{"compound": "Ta5GaB2", "space_group": "Fmmm", "method": "r2SCAN", "cell parameter a [Å]": 8.849, "lattice parameter b [Å]": 8.852, "lattice constant c [Å]": 11.65}
{"compound": "α-cuprous aluminum tetrabromide", "system": "(101) face, film 5.0 angstroms in thickness", "method": "HSE12", "computed lowest direct bandgap [eV]": 5.005, "measured": "bulk CuAlBr4 (P-42c): optical gap = 4.39 eV (powder, diffuse reflectance onset)"}
{"compound": "Nb5Se4", "space_group": "I4/m", "system": "(101) face, film 9.7 angstroms in thickness", "method": "SG4", "remark": "doubtful: it includes the strain energy of another functional's geometry", "E_surf [J m⁻²]": 1.58}
{"compound": "lithium yttrium fluoride", "space_group": "I41/a", "system": "(001) face, film 10.7 angstroms in thickness", "method": "MGGAC", "ionization potential [eV]": 9.46}
{"compound": "W7Ta", "space_group": "Pm-3", "method": "optB88-vdW", "remark": "doubtful", "DOS near E_F (about ±0.4 eV) [states/eV per atom]": 0.500}
{"compound": "Al6Cu2CoRu", "space_group": "P3m1", "system": "(11-20) face, film 8.2 angstroms in thickness", "method": "BLYP", "remark": "doubtful: it includes the strain energy of another functional's geometry", "E_surf [J m⁻²]": 1.02}
{"compound": "Sc5SiTe4", "space_group": "I4/m", "system": "(100) face, film 4.5 angstroms in thickness", "method": "r2SCAN", "E_surf [J m⁻²]": 0.81}
{"compound": "β-molybdenum diboride", "space_group": "R-3m", "system": "gallium dopant on a molybdenum site, substituted fraction x = 1/8", "method": "BEEF-vdW", "DOS near E_F (about ±0.4 eV) [states/eV per atom]": 0.252}